Simulation summary

TaNb3Sb4 in Cm
functional: MACE-MPA-0+D3(BJ) (machine-learned potential)
volume: 21 Å³/atom

MgZnO2 in C2/m, +2% uniaxial strain along [010]
functional: MACE-MPA-0 (machine-learned potential)
volume: 10 Å³/atom

AuCu9Ga2 in P3m1
functional: DFT-PBE
volume: 13 Å³/atom

Pt2BC2 in I4/mmm
functional: DFT (r2SCAN)
volume: 11 Å³/atom

SnGe2 in C2/m, +3% (001) biaxial strain
functional: MACE-MPA-0 (machine-learned potential)
volume: 28 Å³/atom

Ba3SnTi2O9 in P4/mmm
functional: rigid-ion Morse (force field)
volume: 13 Å³/atom

zinc-blende CdS, uniaxially strained by +1.5% along [111]
functional: DFT-PBE
volume: 26 Å³/atom
lab value: unstrained CdS (F-43m): volume = 24.81 Å³/atom (diffraction)

V4CN3 in P3m1, at 3 GPa
functional: optB88-vdW
volume: 11 Å³/atom

GeSi3 in C2/m, at 4 GPa
functional: DFT (LDA)
volume: 19 Å³/atom

Al3PAs2 in I-4m2
functional: PET-OMat-S (machine-learned potential)
volume: 23 Å³/atom

InFe2GaO6 in P-3m1, -1.5% biaxial strain in the (10-10) plane
functional: MACE-MPA-0 (machine-learned potential)
volume: 12 Å³/atom

Sn3S5Se in P3m1, at 1 GPa
functional: PET-MAD-S 1.6+D3(BJ) (machine-learned potential)
volume: 23 Å³/atom